Cs2K4Fe2O5 (C2/m): calculated and measured properties

### Volume
| source | value | notes |
|---|---|---|
| experiment | 21.66 Å³/atom | diffraction |
| PBE | 21.91 Å³/atom | calculated |
| r2SCAN | 21.06 Å³/atom | calculated |
| r2SCAN+U | 21.21 Å³/atom | calculated |